Simulation summary

At the r2SCAN level, Ba3ZrTi2Se9 in No. 99 ((100) in-plane biaxial strain of -1.2%) shows a DOS near E_F (about ±0.4 eV) of 0.202 states/eV per atom.
At the optB88-vdW level, NbW3Se8 in No. 25 (uniaxial strain ∥ [100]: -1%) shows a DOS near E_F (about ±0.4 eV) of 0.261 states/eV per atom.
According to PW91, Mn3SnN in No. 166 has a DOS near E_F (about ±0.4 eV) of 0.696 states/eV per atom and a maximum local spin moment of 2.475 Bohr magnetons. Measurements on Mn3SnN (T1 tetragonal (c/a > 1)) find an ordered moment of 3.5 μB (for Mn, Mn(III) site, approximate, preliminary data, neutron diffraction).
According to r2SCAN, filled skutterudite LaRu4P12 has a DOS near E_F (about ±0.4 eV) of 0.174 states/eV per atom.
According to GFN1-xTB (tight binding), GeSi5C5Sn in No. 156 ((0001) in-plane biaxial strain of -1.2%) has a DOS near E_F (about ±0.4 eV) of 0.245 states/eV per atom.
At the r2SCAN level, Cu3SSe2 in No. 63 shows a DOS near E_F (about ±0.4 eV) of 0.330 states/eV per atom.
At the r2SCAN level, Zr3Nb2O10 in No. 12 (remark: doubtful: the average over energy may be far from the value at the Fermi level itself, and can even change the other way) shows a DOS near E_F (about ±0.4 eV) of 0.485 states/eV per atom.
According to PBEsol, Nb3MoO8 in No. 65 ((100) in-plane biaxial strain of -2%) has a DOS near E_F (about ±0.4 eV) of 0.448 states/eV per atom, a spin polarization around the Fermi energy of 0.82 % and a maximum local spin moment of 0.597 Bohr magnetons.
According to PBE, InAgO in No. 67 has a DOS near E_F (about ±0.4 eV) of 0.133 states/eV per atom.
According to LDA, TaNb5N6 in No. 12 has a DOS near E_F (about ±0.4 eV) of 0.295 states/eV per atom.
According to r2SCAN, RuCo2NiSi8 in No. 12 ((100) biaxial strain, ε_∥ = +2%, ε_⊥ = 0) has a DOS near E_F (about ±0.4 eV) of 0.356 states/eV per atom, an elastic strain energy of 13.33 meV per atom and an average in-plane stress (tensile positive) of 7.919 GPa.
At the LDA level, HfVO4 in Pmn21 (remark: doubtful) shows a DOS near E_F (about ±0.4 eV) of 0.436 states/eV per atom, a maximum local spin moment of 0.882 Bohr magnetons and a relative energy vs. the I-4m2 polymorph of -0.03 meV per atom.
According to PBEsol, Y2CuGa8 in P4/mmm has a DOS near E_F (about ±0.4 eV) of 0.375 states/eV per atom.
At the rVV10 level, GeS in No. 194 shows a DOS near E_F (about ±0.4 eV) of 0.104 states/eV per atom and an energy relative to the rock-salt phase of 84.37 meV per atom.
At the PBE level, La3MnBr3 in Pm-3m (spins ferromagnetic) shows a DOS near E_F (about ±0.4 eV) of 0.967 states/eV per atom, a spin polarization around the Fermi energy of -8.23 % and a maximum local spin moment of 2.687 Bohr magnetons.
At the LDA level, VSn4S9Se in No. 156 ((0001) in-plane biaxial strain of -2.4%) shows a DOS near E_F (about ±0.4 eV) of 0.177 states/eV per atom, a spin polarization around the Fermi energy of 58.14 % and a maximum local spin moment of 1.028 Bohr magnetons.
At the RPBE level, MnFeCoNi in No. 25 shows a DOS near E_F (about ±0.4 eV) of 1.185 states/eV per atom and a maximum local spin moment of 2.524 Bohr magnetons.
At the PBEsol level, VTa2NbS8 in No. 47 shows a DOS near E_F (about ±0.4 eV) of 0.558 states/eV per atom, a spin polarization around the Fermi energy of 14.33 % and a maximum local spin moment of 0.806 Bohr magnetons.
At the rev-vdW-DF2 level, FeI2 in No. 164 ((0001) in-plane biaxial strain of +2%) shows a DOS near E_F (about ±0.4 eV) of 1.024 states/eV per atom, a maximum local spin moment of 3.352 Bohr magnetons, an elastic strain energy of 4.978 meV per atom and an average in-plane stress (tensile positive) of 1.244 GPa. In experiments on unstrained FeI2 (P-3m1), the ordered moment is 3.7 μB (for Fe).
According to PBE+D3(BJ), ZrTiSe2S2 in No. 156 ((0001) in-plane biaxial strain of +1%) has a DOS near E_F (about ±0.4 eV) of 0.236 states/eV per atom, an elastic strain energy of 1.632 meV per atom and an average in-plane stress (tensile positive) of 1.307 GPa.
At the rVV10 level, SbBN2 in Amm2 (on the lattice of AlBN2) shows a DOS near E_F (about ±0.4 eV) of 0.307 states/eV per atom.
At the LAK level, As8Se9 in No. 166 (keeping the As8Te9 lattice) (remark: doubtful) shows a DOS near E_F (about ±0.4 eV) of 0.097 states/eV per atom.
According to PBEsol, Sn4GeSi7 in No. 8 (uniaxial strain ∥ [010]: -2%) has a DOS near E_F (about ±0.4 eV) of 0.176 states/eV per atom, an elastic strain energy of 2.013 meV per atom and a σ (uniaxial, tension positive) of -1.293 GPa.
According to PBEsol, Pa3Sb4 in No. 220 (uniaxial strain ∥ [110]: -1%) has a DOS near E_F (about ±0.4 eV) of 2.120 states/eV per atom, an elastic strain energy of 0.953 meV per atom and a σ (uniaxial, tension positive) of -1.230 GPa.
At the WC level, SrHfBi2Sb2 in No. 39 shows a DOS near E_F (about ±0.4 eV) of 0.521 states/eV per atom.
At the r²SCAN+rVV10 level, MoSTe in P3m1 (+1% biaxial strain in the (0001) plane) shows a DOS near E_F (about ±0.4 eV) of 0.089 states/eV per atom.
According to SCAN, MnS2 in No. 227 has a DOS near E_F (about ±0.4 eV) of 0.167 states/eV per atom, a spin polarization around the Fermi energy of -9.09 % and a maximum local spin moment of 2.942 Bohr magnetons. Measurements on MnS2 (pyrite, Pa-3) find an ordered moment of 5 μB (for Mn).
At the r2SCAN level, MgTi2O4 in No. 227 ((001) in-plane biaxial strain of -0.8%) shows a DOS near E_F (about ±0.4 eV) of 0.575 states/eV per atom, an elastic strain energy of 1.070 meV per atom and an average in-plane stress (tensile positive) of -1.799 GPa.
According to r2SCAN, Zr4Cr3N7 in No. 12 has a DOS near E_F (about ±0.4 eV) of 0.299 states/eV per atom, a spin polarization around the Fermi energy of 16.54 % and a maximum local spin moment of 3.056 Bohr magnetons.
At the LDA level, MnCoNi2 in No. 47 shows a DOS near E_F (about ±0.4 eV) of 1.380 states/eV per atom and a maximum local spin moment of 2.696 Bohr magnetons.
According to PBEsol, AgPd6AuSn4 in No. 164 (at 3 GPa) (remark: doubtful) has a DOS near E_F (about ±0.4 eV) of 0.368 states/eV per atom.
At the rSCAN level, Sn2Si5 in Imma shows a DOS near E_F (about ±0.4 eV) of 0.171 states/eV per atom.